With LAK, we obtain for rhombohedral Al4GaN3As2 in R3m a mean density of states in a window of roughly ±0.2 eV centred on EF of 0.125 states/eV per atom.
Calculations on Na3BiS4 in I-43m with r2SCAN+D4 yield a volume of 23.1 Å3/atom.
Calculations on tetragonal Au2YSi2 in I4/mmm with r2SCAN meta-GGA yield a volume of 18.4 Å3/atom.
With DFT (PBEsol), we obtain for orthorhombic YBO3 in Pnma (remark: doubtful: it relaxed to a cell whose proportions differ from the given one's by over 8%) a lowest optical phonon frequency at Γ (imaginary shown as negative) of -749.6 cm^-1, an average high-frequency dielectric constant of 4.300 and a polarization-averaged long-wavelength refractive index of 2.074.
With GAM, we obtain for monoclinic Fe2P2O7 in C2/m a volume of 11.5 Å3/atom. When Fe2P2O7 (P21/c) is measured, the volume is 10.37 Å³/atom (296 K, diffraction).
Calculations on hexagonal AlTaTiN in P-6m2 with MS2 yield a mean density of states in a window of roughly ±0.2 eV centred on EF of 0.396 states/eV per atom.
Calculations on hexagonal Al3RhIr2Mg3 in P-62m with r2SCAN+SOC yield a volume of 15.4 Å3/atom.
Calculations on 2H-WSe2 in P63/mmc (at 3 gigapascals) with rev-vdW-DF2 yield a volume of 19.5 Å3/atom. As measured, WSe2 (P63/mmc) at ambient pressure has a volume of 20.15 Å³/atom (diffraction).
With r2SCAN meta-GGA, we obtain for rhombohedral InNa2SbBr6 in R3 a directionally averaged hole effective mass (harmonic mean) of 0.577 m_e and a maximum zone-centre phonon frequency ω_max of the modelled cell of 170.8 cm^-1.
Calculations on rhombohedral AlGa3BP5 in R3m with TM yield a directionally averaged hole effective mass (harmonic mean) of 0.269 m_e.
With MS0, we obtain for cubic MoLiRb2F6 in Fm-3m (constrained to the K2LiMoF6 lattice) a maximum spin magnetic moment on a single atom of 2.556 μB.
Calculations on ZnAlAsS in R3m (-3.6% biaxial strain in the (0001) plane, other dimensions held) with r2SCAN meta-GGA yield an average nearest-neighbor distance of 2.311 Å, a smallest first-neighbour distance of sulfur of 2.276 Å and a first-shell S bond distance (max.) of 2.343 Å.
With DFT (PBEsol), we obtain for tetragonal CdBe4Te5 in I-4m2 (uniaxial [001] strain of +1.6%, laterally clamped) (remark: without LO-TO splitting) a maximum zone-center phonon frequency (no LO-TO splitting) of 509 cm^-1.
Calculations on tetragonal In2AuNb in P4/mmm with MACE-MPA-0 (machine-learned potential) yield a G_VRH of 41.45 GPa, a polycrystalline Young's modulus (Hill) of 110.8 GPa, a C11 of 137.5 GPa, a C12 of 81.63 GPa, a C13 of 107.2 GPa and a C33 of 174.9 GPa.
Calculations on monoclinic Ti2HfHg3N6 in C2/m with r2SCAN meta-GGA (remark: doubtful) yield a CBM effective mass of 0.39 m_e.
With rev-vdW-DF2, we obtain for rhombohedral InHBrI in R3m a volume of 23.5 Å3/atom.
Calculations on monoclinic SnHg2GeAs2P2 in C2 with MS-B86bl yield a mixing energy relative to Hg2SnGeP4 and Hg2SnGeAs4 in the I-4 structure of 6.477 meV atom⁻¹.
With WC, we obtain for cubic TlIrRuHf in F-43m (constrained to the HfRuIrAl lattice) a mean density of states in a window of roughly ±0.2 eV centred on EF of 0.132 states/eV per atom.
Calculations on rhombohedral Mo2VTiO6 in R3 (+1.2% biaxial strain parallel to (0001)) with DFT-LDA (remark: doubtful) yield a net magnetization of 0.10 μB per atom.
With PET-OMAD-S (machine-learned potential), we obtain for NaVCl6 in R-3 a ΔHf of -1.19 eV atom⁻¹.
With HSE06 hybrid DFT, we obtain for Sr2AgAuO4 in C2/m a volume of 15.7 Å3/atom.
Calculations on monoclinic CuAg2SiSSe3 in Cm with BEEF-vdW yield a mean density of states in a window of roughly ±0.2 eV centred on EF of 0.712 states/eV per atom.
With B3LYP, we obtain for orthorhombic ZrSi2C3 in Imm2 (-3.6% (100) biaxial strain, out-of-plane dimension fixed) a computed electronic band gap of 1.47 eV.
With PET-OMAD-S (machine-learned potential), we obtain for orthorhombic PdCs2Se2 in Immm a K0 of 27 GPa.